- C18H8N4O2 (space group C2/m): HSE06+D3 theoretical band gap E_g 2.87 eV
- In5C3N (space group P6_3mc), (10-10) in-plane biaxial strain of -0.75%: HSE theoretical band gap E_g 0.00 eV
- Sn4AgAuNi2 (space group P2/m): HSE theoretical band gap E_g 0.00 eV
- Y3PSb2 (space group P-3m1), (0001) in-plane biaxial strain of -0.75%: AM05 theoretical band gap E_g 0.00 eV
- Al5Cu2Ag2Ir (space group Cm): HSE theoretical band gap E_g 0.00 eV
- Al6GaN4As3 (space group R3m): HSE theoretical band gap E_g 0.00 eV
- RbZnAs (space group P63/mmc): r²SCAN theoretical band gap E_g 0.71 eV
- CrLuO4 (space group C2/c): PBEsol+DMFT theoretical band gap E_g 0.00 eV
- tin(II) selenide (space group P2_1/m), ε_[100] = -1%, uniaxial: HSE theoretical band gap E_g 0.92 eV; vs expt.: unstrained SnSe (phase not stated): band gap 0.9 eV (indirect, bulk)
- H2Ca2O3 (space group P-3m1), ε_[11-20] = -1.6%, uniaxial: HSE theoretical band gap E_g 5.70 eV
- C4H10Se (space group P1), +1.5% biaxial strain in the (010) plane: LDA theoretical band gap E_g 3.37 eV
- copper indium ditelluride (space group Pmn2_1): MS1 theoretical band gap E_g 0.00 eV; vs expt.: CuInTe2 (I-42d): band gap 1.06 eV
- Sc2O (space group P6_3mc): MS-B86bl theoretical band gap E_g 0.00 eV
- Mo3VSe7Te (space group P3m1): HSE06+D3(BJ) theoretical band gap E_g 0.00 eV
- Ni12LaB6 (space group R-3m): r²SCAN theoretical band gap E_g 0.00 eV; vs expt.: Ni12LaB6 (phase not stated): band gap 0 eV (a metal, no gap)
- C2H8N4O3 (space group P2_1/c): HSE06+D3(BJ) theoretical band gap E_g 7.00 eV
- Co4InSn2Sb (space group I4/mmm): HSE theoretical band gap E_g 0.00 eV
- Mn3Ge (space group P6_3/mmc): LDA theoretical band gap E_g 0.00 eV; vs expt.: Mn3Ge (phase not stated): band gap 0 eV (a metal, no gap)
- Sn4Mg3GeO8 (space group Pm): r²SCAN+rVV10 theoretical band gap E_g 0.93 eV
- ordered PbSnSe0.5Te1.5 (space group C2/m): HSE theoretical band gap E_g 0.56 eV
- Zn5La (space group F-43m): BEEF-vdW theoretical band gap E_g 0.00 eV
- C2H6N10S2 (space group P-1), at 3 GPa: LDA theoretical band gap E_g 1.95 eV
- ZnLuPO (space group R-3m), ε_[0001] = +2.4%, uniaxial: mTASK theoretical band gap E_g 2.19 eV
- Sc8ZrN6 (space group R-3): HSE theoretical band gap E_g 0.00 eV
- RuCl2F6 (space group R-3): rev-vdW-DF2 theoretical band gap E_g 0.00 eV
- In2AuAgTe4 (space group I-4): HSE theoretical band gap E_g 0.48 eV
- VCrRbCl6 (space group P-31c), (0001) in-plane biaxial strain of +1%: HSE theoretical band gap E_g 2.06 eV
- PtTaSe4 (space group P2/m): r²SCAN theoretical band gap E_g 0.00 eV
- AlTi3N (space group Pm-3m), ε_[001] = +3.6%, uniaxial: HSE theoretical band gap E_g 0.00 eV
- C17H15NO4 (space group P1): DSH theoretical band gap E_g 5.10 eV
- MnSbS2Br (space group C2/m), -3% (001) biaxial strain, out-of-plane dimension fixed: LDA (remark: doubtful: the gap is so narrow that the bands may be crossed or inverted) theoretical band gap E_g 0.03 eV
- PtSnTiTe6 (space group R3): HSE06+D3(BJ) theoretical band gap E_g 0.00 eV